First-principles data

When WTiO5 [No. 38] ((001)-plane biaxial strain: -2.4%) is calculated with DFT (PBE), the energy relative to the unstrained cell is 24.44 meV/atom and the mean in-plane stress, positive in tension is -11.69 GPa.

When Au2Sb [No. 129] (at the lattice parameters of Cu2Sb) is calculated with DFT (PBE), the mean distance to the nearest neighbour is 2.548 Å and the mean distance from the Au site to its first shell of neighbours is 2.764 Å.

When Th3P4-type zirconium(IV) nitride is calculated with HSE06@PBE, the computed band gap is 1.90 eV. Experiment gives Zr3N4 (I-43d) a band gap of 1.6 eV (cubic (c-Zr3N4)).

We ran LDA (VWN) on WP [Fm-3m] (at 2.5 GPa) (remark: doubtful) and found that its mean Fermi velocity is 5.192 10⁵ m/s.

When Zr2P [No. 189] is calculated with DFT (PBEsol), the density of states within about 0.2 eV of the Fermi level is 0.679 states/eV per atom.

When InGaPAs [Pm] (+2.4% biaxial strain in the (100) plane) is calculated with PET-MAD-S 1.6+D3(BJ) (machine-learned potential), the volume is 24.3 Å³/atom.

We ran DFT (PBE) on Ga2Co3Ag2Fe3 [No. 99] and found that its density is 8.613 g/cm³, its mean distance to the nearest neighbour is 2.562 Å, its lattice constant a is 2.850 Å, its lattice constant c is 16.60 Å and its mean distance from the Ag site to its 14 nearest neighbours is 2.966 Å.

We ran DFT (PBEsol) on beta-Cu2HgI4 [I-42m] (-2.4% biaxial strain in the (100) plane) and found that its hole mass (harmonic mean over directions) is 0.365 m_e, its energy relative to the unstrained cell is 2.952 meV/atom and its mean in-plane stress, positive in tension is -0.609 GPa.

When FeEuC4 [No. 55] is calculated with PBE+U, the lattice constant a is 5.016 Å, the lattice constant b is 9.695 Å and the lattice constant c is 5.236 Å.

When Ta2NaLiO6 [No. 123] is calculated with DFT (PBEsol), the formation energy is -2.63 eV/atom.

We ran PET-OMat-S (machine-learned potential) on Co3NiRu [No. 107] and found that its lowest optical phonon at the zone centre (negative if imaginary) is 142.4 cm⁻¹.

When B4P2AsSb [No. 8] is calculated with DFT (PBEsol), the volume is 13.5 Å³/atom.

When ordered Si0.5Sn0.5 [No. 225] is calculated with MACE-MPA-0 (machine-learned potential), the formation energy is 0.32 eV/atom.

We ran revPBE on 4H-silicon carbide (-2.4% uniaxial strain parallel to [0001]) and found that its volume is 10.5 Å³/atom. In experiments on unstrained SiC (R3m), the volume is 10.33 Å³/atom (diffraction).

When TaN [P63/mmc] (on the lattice of MoN) is calculated with r2SCAN meta-GGA, the density of states within about 0.2 eV of the Fermi level is 0.231 states/eV per atom and the mean Fermi velocity is 5.652 10⁵ m/s.

When NiAs-type CuSn (at p = 6 GPa) is calculated with DFT (PBEsol), the resistivity times mean free path, ρλ (in the basal plane) is 8.241 10⁻¹⁶ Ω m² and the resistivity times mean free path, ρλ (along c) is 10.28 10⁻¹⁶ Ω m².

We ran SevenNet-l3i5+D3(BJ) (machine-learned potential) on TaLaPb2O6 [No. 12] and found that its volume is 15.5 Å³/atom.

We ran DFT (PBEsol) on Ga2Al2P2AsSb [No. 8] ((100)-plane biaxial strain: -0.5%) and found that its volume is 22.7 Å³/atom.

When AlGa2P3 [No. 9] (+1.5% uniaxial strain parallel to [001]) is calculated with SevenNet-0 (machine-learned potential), the volume is 21.0 Å³/atom.

When KC [No. 142] is calculated with MACE-MPA-0 (machine-learned potential), the bulk modulus is 33 GPa.

When TiZr2Pb3O9 [No. 38] is calculated with DFT (PBE) (remark: doubtful), the electron effective mass is 1.19 m_e.

When Mn2ZnS4 [No. 227] is calculated with r2SCAN meta-GGA, the magnetic moment is 1.07 μB/atom.

When Hg4SSe2Te [Cm] is calculated with BLYP, the volume is 33.8 Å³/atom.

We ran SCAN on WMoO6 [Cmm2] (started as Cmm2 (form 2)) and found that its volume is 14.0 Å³/atom.